Simulation summary

[PBEsol+D3(BJ)] rock-salt HgSe [Fm-3m]: formation energy from the elements = -0.11 eV/atom [expt.: HgSe (F-43m): formation enthalpy = -10.4 kcal/mol (298 K)]
[PBEsol] BaWSe3 [Pm-3m]: formation energy from the elements = -0.77 eV/atom
[BEEF-vdW] VFe2S4 [Cm] (remark: doubtful: it includes the strain energy of another functional's geometry): formation energy from the elements = -0.61 eV/atom
[r2SCAN] Hf3RhCo2Al3 [P-62m]: formation energy from the elements = -0.63 eV/atom
[r2SCAN] RbAlS2 [C2/c]: formation energy from the elements = -1.53 eV/atom
[PBEsol] Cu2NiSn [P4/mmm]: formation energy from the elements = -0.06 eV/atom [expt.: Cu2NiSn (alloy, Fm-3m): formation enthalpy = -56.39 kJ/mol (298 K, tin solution drop calorimetry)]
[r2SCAN+D3(BJ)] WMo3SSe7 [Pm]: formation energy from the elements = -0.75 eV/atom
[r2SCAN] Zr3PtPdNiAl3 [P-62c]: formation energy from the elements = -0.89 eV/atom